First-principles data

PBE run on KHgCl3 (Pm-3m, #221) finished: theoretical energy gap = 0.00 eV
EAM (force field) run on PdPt2Ni9 (P4/mmm) finished: bulk elastic modulus = 197 GPa
PBE run on KLiH2Te2 (Pm, #6) finished: theoretical energy gap = 2.31 eV
PBE run on WAlN2 (P3m1, #156) finished: crystal density = 8.787 g/cm3, mean nearest-neighbour (NN) spacing = 1.907 Å, lattice parameter a = 2.997 Å, c = 5.804 Å, mean bond length between the Al site and its 4 nearest neighbours = 1.860 Å
rSCAN run on Cd3ZnPbSeTe4 (C222, #21), same cell size and shape as Cd3ZnHgSeTe4 (remark: doubtful) finished: directional harmonic mean hole mass ⟨1/mh*⟩⁻¹ = 0.500 mₑ
r2SCAN run on TaSbO5 (I4mm), at 5 GPa (remark: doubtful) finished: directional harmonic mean hole mass ⟨1/mh*⟩⁻¹ = 1.435 mₑ
revPBE run on cubic BaSnO3 (Pm-3m, #221), uniaxial strain ε = -1% along [001] (remark: doubtful) finished: directional harmonic mean hole mass ⟨1/mh*⟩⁻¹ = 1.036 mₑ
vdW-DF-C09 run on C49 TiSi2 (Cmcm, #63), +1.5% biaxial strain in (010), no Poisson relaxation finished: DOS within ~0.2 eV of EF = 0.281 states/eV per atom
r2SCAN run on Pb3Hf2SnO9 (P3m1, #156) finished: theoretical energy gap = 3.51 eV
PET-OMat-S (machine-learned potential) run on SrIBr (P4/nmm, #129) finished: cell volume per atom = 39.2 A^3/atom
Stillinger-Weber (force field) run on CdZnSeTe (R3m, #160), uniaxial strain ε = +0.5% along [1-100] (remark: without LO-TO splitting) finished: maximum zone-center phonon frequency (no LO-TO splitting) = 297 cm-1
LDA run on Cs4MgAs2Cl12 (R-3m, #166) finished: conduction-band effective mass = 0.53 mₑ
LDA run on Ca3Zr2SnO9 (P4/mmm), at 3 GPa finished: cell volume per atom = 13.0 A^3/atom
PBEsol run on CdI2, 2D form, in-plane εxx = εyy = +1.6% finished: elastic strain energy = 2.791 meV/atom, average in-plane stress σ2D (+ tensile, − compressive) = 0.542 N/m
r2SCAN run on inverse Heusler Mn2NiSi (F-43m, #216) (remark: not the ground state; doubtful) finished: cell volume per atom = 12.0 A^3/atom
LDA run on Ti2Ga6C (Fm-3m, #225) finished: DOS within ~0.2 eV of EF = 0.812 states/eV per atom
PBEsol run on NaBrF (I4/mmm, #139) finished: cell volume per atom = 19.1 A^3/atom
WC run on CuNiF4 (Cmmm), -1.5% uniaxial strain along [100] finished: DOS within ~0.2 eV of EF = 0.828 states/eV per atom, spin polarisation near the Fermi level = 10.11 %, maximum site-projected spin moment = 1.593 Bohr magnetons
HSE06 run on CdHgSSe (R3m), -1.5% biaxial strain in the (0001) plane finished: theoretical energy gap = 0.79 eV
PBE run on SnSi6C7 (R3m, #160), under biaxial strain of +1% in the (11-20) plane finished: conduction-band effective mass = 0.43 mₑ
PET-OMAD-S (machine-learned potential) run on MgSnN2 (R3m, #160), same cell size and shape as MgGeN2 finished: minimum optical phonon frequency ω_min at the Γ point (imaginary modes negative) = 85.72 cm-1
r2SCAN run on ScTlTe2 (I4/mcm, #140) finished: cell volume per atom = 34.7 A^3/atom
PBE run on InGa2AlO6 (R3, #146), R3 site ordering, fraction of unlike pairs = 50% finished: theoretical energy gap = 2.34 eV
PBE0@PBE run on Ta2O5 (Pbam, #55) finished: theoretical energy gap = 5.60 eV [measured: Ta2O5 (phase not stated): band gap = 4.0 eV]
HSE06 run on BiGaN2 (P3m1, #156) finished: theoretical energy gap = 0.00 eV
PBE+D2 run on CaCl2-type VO2 finished: net magnetization = 0.33 μB per atom
PBEsol run on Sc4SiO8 (C2/m, #12), at p = 1.5 GPa finished: directional harmonic mean hole mass ⟨1/mh*⟩⁻¹ = 1.863 mₑ
EAM (force field) run on CoPtCu (P3m1) finished: single-crystal elastic constant C44 = 44.77 GPa, Poisson's ratio (Voigt–Reuss–Hill average) = 0.365, longitudinal wave speed cL in a polycrystal = 4.085 km/s, polycrystalline transverse sound velocity = 1.881 km/s, Debye temperature from elastic constants = 272.4 K
HSE03 run on InAlP2 (R3m) finished: theoretical energy gap = 1.77 eV [measured: In0.5Al0.5P (zincblende random alloy, F-43m): smallest direct gap = 2.6 eV (film, low-temperature optical absorption)]
WC run on Na3Li2F5 (R-3m, #166) finished: conduction-band effective mass = 0.67 mₑ
PBE run on Sr3SnTi2O9 (P4/mmm, #123) finished: crystal density = 5.383 g/cm3, mean nearest-neighbour (NN) spacing = 2.140 Å, lattice parameter a = 4.002 Å, c = 11.97 Å, mean bond length between the Sn site and its 6 nearest neighbours = 2.028 Å
r2SCAN run on NaBe3FeF9 (P-6c2) finished: maximum site-projected spin moment = 3.730 Bohr magnetons